trigonal GeSi11 (P31m), Ge(Si)⁰ (site 2 of 5), 36-atom cell, Ge-rich by LAK (remark: doubtful: it includes the strain energy of another functional's geometry) -> ΔEf 0.18 eV
trigonal WVS2Se2 (P3m1), v(S)⁰ (site 3 of 4), 36-atom cell, from the pure elements by rVV10 -> ΔEf 1.72 eV
orthorhombic SrMg5Zn2 (Immm) by PBEsol -> density of electronic states g(E) within roughly 0.4 eV on either side of the Fermi level 0.477 states/eV per atom
tetragonal AuTlS2 (P4/mbm), (100)-oriented surface, 11.1 Å film by HISS+SOC -> theoretical lowest direct band-gap energy E_dir 1.686 eV
monoclinic LaAuO3 (P2_1/m), V(O)⁰ (4-fold site), 30-atom cell by HSE06 -> maximum atomic displacement in the host lattice 0.340 Å
triclinic Pb6STe5 (P-1), Cu(i)⁰, 24-atom cell, from the pure elements by PET-MAD-S 1.6 (machine-learned potential) -> ΔEf 1.10 eV
LaRuNiGa2 (P4/nmm) by MACE-MPA-0 (machine-learned potential) -> elastic modulus C11 133.9 GPa, elastic modulus C12 50.48 GPa, elastic modulus C13 56.35 GPa, elastic modulus C33 114.7 GPa, elastic modulus C44 -2.18 GPa
BaAuGe (P63/mmc), Zn substituting for Au, 1 in 8 by TM -> density of electronic states g(E) within roughly 0.4 eV on either side of the Fermi level 0.697 states/eV per atom
ordered W0.5Mo0.5, thin (100)-oriented layer, about 8 Å thick, with Nb for the outermost Mo by PBEsol -> mean distance to the closest neighbouring atom 2.655 Å, distance between the outermost atomic planes 6.334 Å, substituent–host nearest-neighbor distance in the film 2.670 Å
monoclinic Au3SnP7 (P2_1/m), Al(Sn), 1 in 4 by BLYP+D3 (remark: doubtful: it includes the strain energy of another functional's geometry) -> substitution energy -1.39 eV
LiNbFeSn (F-43m), (110) surface, 8.6 Å film by EV93 -> net spin moment 0.25 μB per atom
trigonal CsCdTlCl6 (P312) by MACE-MPA-0 (machine-learned potential) -> lowest Γ-point phonon frequency excluding acoustic modes (imaginary reported as negative) 27.54 1/cm
orthorhombic YIrZn (Cmcm), Y(Zn)⁰, 36-atom cell, from the pure elements by r2SCAN -> ΔEf 0.53 eV
monoclinic Rh3Co2Al5 (P2/m) by r2SCAN -> mass per unit volume 7.482 g/cc, mean distance to the closest neighbouring atom 2.496 Å, unit-cell edge length a 6.521 Å, unit-cell edge length b 2.929 Å, c-axis lattice parameter 6.525 Å, lattice parameter β (conventional cell) 90.01 deg
rhombohedral AgCo4MnTe7Se (R3m) by MACE-MPA-0 (machine-learned potential) -> GH 25.08 GPa, Hill-averaged Young's modulus 66.15 GPa, max. Γ phonon freq. (computed cell) 253.5 1/cm, mixing enthalpy with respect to F-43m AgCo4MnSe8 and F-43m AgCo4MnTe8 -0.520 meV/atom, νH 0.319, polycrystalline longitudinal elastic wave velocity vl 3.624 km s⁻¹
cubic CdNi3O4 (Pm-3n) by PBEsol -> ΔEf -0.90 eV per atom
α-Na2Cr2O7, Cl(O) (site 1 of 7), 1 in 28 by PBEsol+DMFT -> largest local d moment surviving at long times in the paramagnet 0.931 μ_B, max. instantaneous d moment 1.792 μ_B
SbAsO3, V(Sb)⁰ in a sheet, 30-atom cell by PBEsol (remark: doubtful) -> E_vac − E_VBM 6.44 eV
PtAl4Si (P4/mmm) by LAK -> density of electronic states g(E) within roughly 0.4 eV on either side of the Fermi level 0.261 states/eV per atom
CaAg3Ga2 (P6/mmm), neutral N interstitial, 36-atom cell by HSE06 -> density of electronic states g(E) within roughly 0.4 eV on either side of the Fermi level 0.299 states/eV per atom
trigonal TaCrP (P31m) by r2SCAN -> density of electronic states g(E) within roughly 0.4 eV on either side of the Fermi level 0.655 states/eV per atom
triclinic Pt3Pd7 (P-1), Ag(Pd) (site 1 of 4), 1 in 21 by HISS -> density of electronic states g(E) within roughly 0.4 eV on either side of the Fermi level 0.965 states/eV per atom
monoclinic Ag5Cu2 (C2/m), Ag(i)⁰, 35-atom cell by GAM -> density of electronic states g(E) within roughly 0.4 eV on either side of the Fermi level 0.277 states/eV per atom
orthorhombic Mg2InSbN4 (Pmn2_1), Ge(Sb), 1 in 4 by vdW-DF2 (remark: doubtful: the moment doesn't fit the electron count, so bands are partly filled on this k-mesh) -> total spin moment per cell 0.894 μ_B, maximum site-projected spin moment 0.308 μ_B
tetragonal ordered ZnS0.2Se0.8 (I-4) by HSE06 -> theoretical energy band gap 2.66 eV [lab value: ZnS0.2Se0.8 (P63mc): band gap 2.84 eV (nanostructure, UV-vis absorption edge)]
Zr2N2Te (P63/mmc), (11-20) surface, 7.3 Å film by HISS -> theoretical energy band gap 1.69 eV
KAgSiF6 (P312), neutral O interstitial, 27-atom cell by HSE06 -> total spin moment per cell 2 μ_B, maximum site-projected spin moment 1.136 μ_B
hexagonal LuIrAl (P-62m) by r2SCAN -> unit-cell edge length a 6.927 Å, c-axis lattice parameter 3.949 Å, mass per unit volume 11.97 g/cc, mean distance to the closest neighbouring atom 2.701 Å, shortest nearest-neighbor distance 2.598 Å
tetragonal ZrMoN (P4/nmm), (100)-oriented surface, 4.8 Å film by SCAN+rVV10 -> workfunction 3.58 eV
triclinic ZnIn3AsSe4 (P1), Se(i)⁰, 36-atom cell, from the pure elements by vdW-DF-cx (remark: doubtful: it includes the strain energy of another functional's geometry) -> ΔEf 1.33 eV
monoclinic MgLu2TiO6 (P2_1/c), Li(i)⁰, 40-atom cell, from the pure elements by LDA (remark: doubtful: it includes the strain energy of another functional's geometry) -> ΔEf 0.80 eV
orthorhombic CrNiGe (Cmcm), Ni(Cr)⁰, 24-atom cell, from the pure elements by PBEsol -> ΔEf -0.33 eV